DFT results

Within rVV10, the (100) surface of Cd2ZnSeTe2 in I-4m2 (8.8 Å film) (remark: doubtful: it includes the strain energy of another functional's geometry) is found to have a surface energy of 0.39 J/m².

A 2D form of ordered ScSBr0.5I0.5 in Pmm2, #25 (1-layer-thick film) was studied in rVV10 (remark: doubtful), where its electron affinity equals 4.50 eV.

Within GFN1-xTB (tight binding), CuNb8 in Fmmm, #69 is found to have a volume of 18.5 Å³ per atom.

Within PBEsol+D3(BJ), Cs3PSSe2 in Cm, #8 (remark: doubtful: it includes the strain energy of another functional's geometry) is found to have an energy of mixing from Cs3PS3 and Cs3PSe3 in the R3m structure of 6.162 meV/atom.

Sb2CrS6 in C2/m was studied in LDA (remark: doubtful: it includes the strain energy of another functional's geometry), where its formation energy equals -0.43 eV per atom.

Within HSE03, the MnN3Zn2(100) surface in Cmc21, #36 (t_film = 9.4 Å) (remark: not the ground state) is found to have a calculated band gap of 0.94 eV.

Within HSE06, the AlRu2Sc3(110) surface in P4/mmm, #123 (t_film = 6.9 Å) is found to have a work function of 4.17 eV.

Within r2SCAN, TaNb3As2P2 in C2 is found to have a formation energy of -0.91 eV per atom.

The (100) surface of NbW2 in Cmmm (4.8 Å film) was studied in r2SCAN, where its density of states within about 0.2 eV of the Fermi level equals 1.028 states/eV per atom.

Within r²SCAN+SOC, a neutral P vacancy (5-fold site) in Sr2ScPd7P3 in I-4m2 (26-atom cell, from the pure elements) (remark: doubtful: it includes the strain energy of another functional's geometry) is found to have a formation energy of 2.55 eV.

Bi2MnSe4 in I41/amd, #141 was studied in PBEsol, where its largest spin moment on one atom equals 4.052 μB. Experimentally, Bi2MnSe4 (C2/m) has an ordered moment of 3.45 μB (single crystal, for Mn, 4.2 K, single-crystal neutron diffraction).

Within HSE06, a Ge_Pb center (site 1 of 3) in ordered PbSnSe0.75Te1.25 in Cm, #8 (1 out of 8) (remark: doubtful: it includes the strain energy of another functional's geometry) is found to have a substitution energy of 0.94 eV.

the BaMnP(100) surface in P4/nmm, #129 (t_film = 5.7 Å) was studied in HSE06, where its calculated band gap equals 0.00 eV.

A neutral V_La center (next to 3 S and 3 Se) in GeLa8S3Se4 in R-3m, #166 (32 atoms per supercell) was studied in r2SCAN, where its mean outward shift of the defect site's first shell of neighbours equals 0.083 Å and its largest shift of a host atom equals 0.125 Å.

A Ge_Ti center in A15 PtTi3 (1 out of 24) was studied in r²SCAN+SOC, where its density of states within about 0.4 eV of the Fermi level equals 1.075 states/eV per atom.

Within LDA, ordered Cd0.5Hg0.5S0.25Se0.75 in P3m1, #156 (remark: doubtful: it includes the strain energy of another functional's geometry) is found to have a formation energy of -0.38 eV per atom.